Calculated properties

With HSE06 hybrid DFT, we obtain for GaAlS2Te in P43, No. 78 a computed energy band gap of 3.25 eV. Calculations on Mn3GaVSe8 in R3m with DFT (PBEsol) (remark: doubtful) yield a total magnetic moment per atom of 0.47 μB/atom. Calculations on Ga2SeSTe in Cc, No. 9 with DFT-LDA yield an onset of the high-absorption region (α ≥ 10/μm) of 2.394 eV, a power reflection coefficient at 589 nm of 29.86 %, an index of refraction n for 589 nm light of 3.377, a k (589 nm) of 0.317, an index of refraction n for 193 nm light of 1.759 and a k (193 nm) of 1.971. Calculations on K2TaCl6 in Fm-3m (-1% biaxial strain in the (110) plane) with SevenNet-l3i5 (machine-learned potential) yield a V/N of 29.2 A^3/atom. In experiments on unstrained K2TaCl6 (Fm-3m), the volume is 27.72 Å³/atom (293 K, diffraction). With DFT-LDA, we obtain for Ga5As2Bi3 in I-4m2, No. 119 an average DOS within approximately ±0.2 eV of the Fermi level of 0.085 states/eV per atom. Calculations on Cr2GaNaO8 in C2/m, No. 12 (+3.6% (100) biaxial strain) with DFT (PBEsol) yield a computed minimum direct band gap of 2.157 eV. Calculations on SiTe in C2, No. 5 (+0.5% [100] uniaxial strain) with r2SCAN+D3(BJ) yield a computed energy band gap of 0.55 eV. Experimentally, unstrained SiTe (amorphous) has an optical gap of 1.24 eV (mobility edge to mobility edge transition, pump-probe reflectivity). With r2SCAN+rVV10, we obtain for Co2NiCu2Al5 in Cm a V/N of 12.9 A^3/atom. Calculations on Mg9Te2SeC9 in P-62m, No. 189 with SevenNet-l3i5 (machine-learned potential) yield a formation energy per atom of -0.06 eV/atom. Calculations on NaRuFeP2 in C2 with WC (remark: doubtful: it includes the strain energy of another functional's geometry) yield a formation energy per atom of -0.58 eV/atom. With r2SCAN meta-GGA, we obtain for GaInN2 in P-3m1, No. 164 a V/N of 13.1 A^3/atom. Calculations on tetragonal RuSrO3 in I4/mcm, No. 140 (+1.2% (100) biaxial strain) with r2SCAN meta-GGA yield a c lattice constant of 8.088 Å, a ρ_calc of 6.365 g/cc, an average nearest-neighbor distance ⟨d_NN⟩ of 2.111 Å, a shortest bond length from Sr to its first coordination sphere of 2.578 Å, a longest center-to-vertex distance in the Sr coordination polyhedron of 3.069 Å and a (100) out-of-plane strain of -1.070 %. When unstrained RuSrO3 (orthorhombic, Pnma) is measured, the density is 6.484 g/cm³. Calculations on C8H6Te2 in P21/c, No. 14 with optB88-vdW yield a computed energy band gap of 1.91 eV. Calculations on Rb in I4/mmm with vdW-DF yield a V/N of 75.5 A^3/atom. Measurements on Rb (Im-3m) find a volume of 87.10 Å³/atom (5 K, diffraction). With WC, we obtain for CdCu2GeS4 in P1, No. 1 (remark: doubtful: it includes the strain energy of another functional's geometry) a formation energy per atom of -0.44 eV/atom. Calculations on Bi2AuPt in P-3m1, No. 164 with DFT (PBEsol) yield a formation energy per atom of -0.18 eV/atom. With rVV10, we obtain for AuYOS in Cmme, No. 67 (-1% (001) biaxial strain) a computed energy band gap of 0.43 eV. Calculations on PbFeBa2O6 in Fm-3m, No. 225 (12 GPa) with LDA+U+SOC (remark: not the ground state) yield an average DOS within approximately ±0.2 eV of the Fermi level of 0.117 states/eV per atom, a largest local magnetic moment (spin contribution) of 3.561 μ_B and a maximum absolute site-resolved orbital moment m_orb of 0.014 μ_B. Calculations on NbHf4N4 in I4/m, No. 87 with r2SCAN meta-GGA yield a V/N of 12.5 A^3/atom. With HSE06 hybrid DFT, we obtain for Zn3Pb2SeTe4 in I4mm, No. 107 an average DOS within approximately ±0.2 eV of the Fermi level of 0.203 states/eV per atom. With revTPSS, we obtain for FeTi2LuN in P4/mmm, No. 123 (3 GPa) a total magnetic moment per atom of 0.38 μB/atom. Calculations on Au6PdCr in C2/m, No. 12 with optB88-vdW yield a computed energy band gap of 0.00 eV. Calculations on Sr2TeI2 in R-3m, No. 166 with mBJ yield a hole eff. mass (directional harmonic avg.) of 0.923 m₀. With r2SCAN meta-GGA, we obtain for WBaAs3 in C2/m, No. 12 a V/N of 29.0 A^3/atom. With TPSS, we obtain for SrBi2TiO6 in R3 (at 6 GPa) a computed minimum direct band gap of 2.989 eV. Calculations on CoMoSi in F-43m, No. 216 with WC yield an average DOS within approximately ±0.2 eV of the Fermi level of 1.500 states/eV per atom, a ⟨v_F⟩ of 1.826 10⁵ m/s, a spin polarisation in the vicinity of the Fermi level of 18.52 % and a largest local magnetic moment (spin contribution) of 0.185 μ_B. Calculations on Zn2Cd3S2Te3 in Imm2, No. 44 with HISS yield a computed energy band gap of 1.90 eV. With r2SCAN meta-GGA, we obtain for InGdS2 in R-3m, No. 166 a hole eff. mass (directional harmonic avg.) of 0.289 m₀, a G_H of 24.76 GPa, a VRH-averaged elastic modulus E of 62.88 GPa, an elastic constant C11 of 83.74 GPa, an elastic constant C12 of 23.46 GPa and an elastic constant C13 of 28.10 GPa. Calculations on Sn3TiSSe7 in P3m1, No. 156 (+0.75% (0001) biaxial strain) with PBEsol0 yield a computed minimum direct band gap of 1.597 eV. With MACE-MPA-0 (machine-learned potential), we obtain for CdMgSSe in R3m, No. 160 (-1.5% [0001] uniaxial strain) a strain energy of 1.149 meV atom⁻¹ and a uniaxial stress (+ tensile, − compressive) of -0.910 GPa. Calculations on Sr2NiTaO6 in Fm-3m (spins alternating (111) planes) with DFT (PBEsol) yield a V/N of 11.8 A^3/atom. Calculations on Pt2BaSb2 in I4/mmm, No. 139 with DFT-LDA yield a V/N of 24.3 A^3/atom.